* Y4Te3S4 (space group C2/m, #12): MACE-MPA-0 (machine-learned potential) cell volume per atom 28.0 A^3/atom
* Cd4SSe2Te (space group P2/m, #10): DFT-r2SCAN cell volume per atom 23.6 A^3/atom
* Ga2BaSb (space group P4mm, #99): DFT-r2SCAN cell volume per atom 29.9 A^3/atom
* GeClBr (space group C2/m, #12), 2 GPa: rVV10 cell volume per atom 26.2 A^3/atom
* VZrTa4N6 (space group P-6, #174): MACE-MPA-0 (machine-learned potential) cell volume per atom 11.2 A^3/atom
* TiHf4Sc (space group Amm2, #38): DFT-HSE06 cell volume per atom 22.0 A^3/atom
* ZnCuRuV (space group F-43m, #216): DFT-HSE06 (remark: doubtful) cell volume per atom 13.3 A^3/atom
* Ga6Se5S (space group P3m1, #156), 6 GPa: r²SCAN+D3(BJ) cell volume per atom 21.2 A^3/atom
* Ta2SrBa3O9 (space group P-3m1, #164): HISS cell volume per atom 15.3 A^3/atom [measured: Ta2SrBa3O9 (P63/mmc): volume 16.34 Å³/atom (diffraction)]
* La6As3P (space group Cm), +1.5% uniaxial strain along [100]: SevenNet-0 (machine-learned potential) cell volume per atom 32.7 A^3/atom
* TaMoSi2As2 (space group P4mm): DFT-PBEsol cell volume per atom 15.4 A^3/atom
* TiSn (space group P63/mmc): TM cell volume per atom 21.5 A^3/atom
* TaTi3O (space group Pm-3m, #221): MACE-MPA-0 (machine-learned potential) cell volume per atom 14.4 A^3/atom
* CuSb2 (space group Pnnm, #58): revTPSS cell volume per atom 22.4 A^3/atom
* AlScN2 (space group P-4m2, #115), +1% equibiaxial strain in (110): DFT-PBEsol cell volume per atom 12.3 A^3/atom
* ZnHgO2 (space group R3m, #160): AM05 cell volume per atom 14.4 A^3/atom
* Zn2CdMg2Se5 (space group I-4m2, #119): MS-PBEl cell volume per atom 25.9 A^3/atom
* Ni3Sn-type Al3La: optB88-vdW cell volume per atom 22.5 A^3/atom
* MgHfRuCu (space group F-43m): DFT-HSE06 cell volume per atom 16.0 A^3/atom
* BSeF (space group Amm2): HSE06+D3 cell volume per atom 20.9 A^3/atom
* MgPb2Sn2Se5 (space group Imm2): TM cell volume per atom 26.4 A^3/atom
* Be4Na4AsP3 (space group I4mm, #107), 6 GPa: r²SCAN+D4 cell volume per atom 14.6 A^3/atom
* Ru2AlCu (space group R-3m): PET-OMat-S (machine-learned potential) cell volume per atom 13.6 A^3/atom
* ZrHfWO6 (space group P312, #149): HISS cell volume per atom 11.7 A^3/atom
* Mg3NBi (space group Pm-3m): PET-OMAD-S (machine-learned potential) cell volume per atom 17.0 A^3/atom
* Zn3HgMgS5 (space group R3m, #160): PET-MAD-S 1.6 (machine-learned potential) cell volume per atom 21.4 A^3/atom
* wolframite-type VInO4, +0.75% equibiaxial strain in (100): DFT-PBEsol cell volume per atom 11.0 A^3/atom [measured: unstrained VInO4 (Cmcm): volume 13.53 Å³/atom (diffraction)]
* ZnSc2La (space group P4mm, #99): HSE03+SOC cell volume per atom 25.8 A^3/atom
* ilmenite SnCdO3, +0.75% strain applied along the [11-20] axis: DFT-HSE06 cell volume per atom 13.0 A^3/atom
* GaInSTe2 (space group Cc, #9), -0.5% equibiaxial strain in (001): DFT-PBEsol cell volume per atom 30.1 A^3/atom
* Ga2Zn3O6 (space group R3m, #160): DFT-PBEsol cell volume per atom 11.1 A^3/atom
* InAl3Ga2N6 (space group Cm), -3% biaxial strain in the (001) plane: DFT-PBEsol cell volume per atom 11.0 A^3/atom